{"formula": "PdLi2O2", "sg": "Immm", "xc": "MACE-MPA-0 (machine-learned potential)", "atomic volume [Å³ per atom]": 10.8, "observed": "volume 10.41 Å³/atom (diffraction)"}
{"formula": "antiperovskite Sc3InC", "sg": "Pm-3m", "xc": "vdW-DF2", "atomic volume [Å³ per atom]": 19.8}
{"formula": "AlRuTaTi", "sg": "P4mm", "xc": "r²SCAN", "atomic volume [Å³ per atom]": 15.9}
{"formula": "VSi3", "sg": "I4/mmm", "xc": "PET-OMat-S (machine-learned potential)", "atomic volume [Å³ per atom]": 13.1}
{"formula": "Zr3CN2", "sg": "P-3m1", "xc": "r²SCAN", "atomic volume [Å³ per atom]": 12.4}
{"formula": "IrRu2", "sg": "P-3m1", "xc": "GGA-PBE", "atomic volume [Å³ per atom]": 14.0}
{"formula": "HfSiC2", "sg": "R3m", "case": "-0.5% biaxial strain in the (0001) plane", "xc": "MACE-MPA-0 (machine-learned potential)", "atomic volume [Å³ per atom]": 13.4}
{"formula": "rock-salt LaSb", "sg": "Fm-3m", "case": "-1% biaxial strain in the (001) plane", "xc": "PET-OMat-S (machine-learned potential)", "atomic volume [Å³ per atom]": 34.5, "observed": "unstrained LaSb (Fm-3m): volume 34.17 Å³/atom (diffraction)"}
{"formula": "AlBP2", "sg": "P-4m2", "case": "under an applied pressure of 20 GPa", "xc": "GGA-PBEsol", "atomic volume [Å³ per atom]": 13.8}
{"formula": "α-BeSO4", "xc": "SCAN", "atomic volume [Å³ per atom]": 11.5, "observed": "volume 11.59 Å³/atom (diffraction)"}
{"formula": "rock-salt CsF", "xc": "PET-OMAD-S (machine-learned potential)", "atomic volume [Å³ per atom]": 26.3, "observed": "volume 27.11 Å³/atom (diffraction)"}
{"formula": "CuAu-ordered AlGaAs2", "sg": "P-4m2", "case": "uniaxial [001] strain of -0.8%", "xc": "AM05", "atomic volume [Å³ per atom]": 22.8}